Simulation summary

aluminum arsenate (space group I-4) by GGA-PBEsol => mean atomic volume 16.5 Å³ per atom; vs experimental value: AlAsO4 (P3121): volume 13.63 Å³/atom (293 K, diffraction)